Calculated properties

Task: estimate the LDA result for YGa3 (Pm-3m).
Answer: N(E) within ~0.2 eV of EF 0.380 states/eV per atom and Fermi velocity averaged over the Fermi surface 7.989 10⁵ m/s

Task: estimate the GGA-PBEsol result for Ti4CoCu (P4/mmm) (+1% biaxial strain in the (110) plane).
Answer: N(E) within ~0.2 eV of EF 0.658 states/eV per atom, spin polarization near EF -0.08 %, largest atomic spin magnetic moment 0.360 μ_B, strain energy per atom 1.683 meV/atom and average in-plane normal stress (+ tensile, − compressive) 1.945 GPa

Q: What does r²SCAN give for PtPd2Zn6 (C2/m) (-2.25% biaxial strain in the (001) plane, other dimensions held)?
A: The N(E) within ~0.2 eV of EF is 0.240 states/eV per atom, the strain energy per atom is 14.77 meV/atom and the average in-plane normal stress (+ tensile, − compressive) is -7.900 GPa.

Task: estimate the HSE result for MoAl5 (R32).
Answer: N(E) within ~0.2 eV of EF 0.252 states/eV per atom, GH 95.70 GPa, aggregate Young's modulus Y (VRH) 230.2 GPa, elastic tensor component C11 231.1 GPa, elastic tensor component C12 52.44 GPa and elastic tensor component C13 79.02 GPa

Q: What does MS2 give for MnPt2Ni3 (Pmmm) (at 4 GPa)?
A: The N(E) within ~0.2 eV of EF is 0.660 states/eV per atom, the spin polarization near EF is -38.43 % and the largest atomic spin magnetic moment is 3.692 μ_B.

Q: What does r²SCAN give for Ca4Se3 (R-3m)?
A: The N(E) within ~0.2 eV of EF is 0.138 states/eV per atom.

Task: estimate the LDA result for Hf4Si2AsS (P-6m2).
Answer: N(E) within ~0.2 eV of EF 0.334 states/eV per atom

Q: What does r²SCAN give for Co3AgAl4 (P3m1) (on the lattice of Co3CuAl4)?
A: The N(E) within ~0.2 eV of EF is 0.461 states/eV per atom, the spin polarization near EF is -35.52 % and the largest atomic spin magnetic moment is 1.798 μ_B.

Q: What does PBEsol+SOC give for Pd3Pb (Pm-3m)?
A: The N(E) within ~0.2 eV of EF is 0.363 states/eV per atom.

Q: What does HSE give for MgLa2Zn3Al4 (P-4m2)?
A: The N(E) within ~0.2 eV of EF is 0.246 states/eV per atom, the GH is 48.29 GPa, the aggregate Young's modulus Y (VRH) is 117.1 GPa, the elastic tensor component C11 is 122.2 GPa, the elastic tensor component C12 is 30.57 GPa and the elastic tensor component C13 is 49.17 GPa.

Q: What does TASK give for KVHFCl2 (Pmmm)?
A: The N(E) within ~0.2 eV of EF is 0.344 states/eV per atom, the spin polarization near EF is 100 % and the largest atomic spin magnetic moment is 2.017 μ_B.

Task: estimate the LAK result for Zr4ZnC2Bi (P-6m2).
Answer: N(E) within ~0.2 eV of EF 0.520 states/eV per atom

Q: What does LDA give for ZrCoAs (P4/nmm) (on the lattice of ZrIrAs)?
A: The N(E) within ~0.2 eV of EF is 1.033 states/eV per atom.

Q: What does WC give for RuCu3Al (I4mm)?
A: The N(E) within ~0.2 eV of EF is 0.716 states/eV per atom.

Q: What does BLYP give for Pt2RuNiSi4 (Pm)?
A: The N(E) within ~0.2 eV of EF is 0.385 states/eV per atom.

Q: What does HSE give for BaIr2Ga5 (Immm) (on the lattice of BaNi2Ga5)?
A: The N(E) within ~0.2 eV of EF is 0.349 states/eV per atom.

Task: estimate the r²SCAN result for WTa2 (P-1).
Answer: N(E) within ~0.2 eV of EF 0.903 states/eV per atom

Q: What does HISS give for Pt7Al (Fm-3m)?
A: The N(E) within ~0.2 eV of EF is 0.994 states/eV per atom.

Task: estimate the LAK result for PbGe3 (I-42d).
Answer: N(E) within ~0.2 eV of EF 0.065 states/eV per atom

Task: estimate the WC result for MnCoSi (I4mm) (on the lattice of MnCoGe).
Answer: N(E) within ~0.2 eV of EF 0.748 states/eV per atom, Fermi velocity averaged over the Fermi surface 2.731 10⁵ m/s, spin polarization near EF -12.08 % and largest atomic spin magnetic moment 2.105 μ_B
Measurements on unstrained MnCoSi (Pnma) find an ordered moment of 2.2 μB (for Mn, roughly, in the non-collinear state).

Q: What does OFR2 give for LaRuGe2 (P21/m)?
A: The N(E) within ~0.2 eV of EF is 0.391 states/eV per atom.

Task: estimate the r²SCAN result for Hf2Ir2Co2GaAl (P-4m2) (-2.4% biaxial strain in the (001) plane, other dimensions held).
Answer: N(E) within ~0.2 eV of EF 0.238 states/eV per atom, spin polarization near EF 99.70 % and largest atomic spin magnetic moment 1.186 μ_B

Q: What does HSE give for Ti5Fe3 (Cmmm)?
A: The N(E) within ~0.2 eV of EF is 0.777 states/eV per atom.

Q: What does rev-vdW-DF2+SOC give for PbTi2RuO6 (Fm-3m) (at 8 GPa) (remark: doubtful: a missing or small moment may come from starting with too little spin, or none)?
A: The N(E) within ~0.2 eV of EF is 0.555 states/eV per atom and the largest atomic spin magnetic moment is 0.001 μ_B.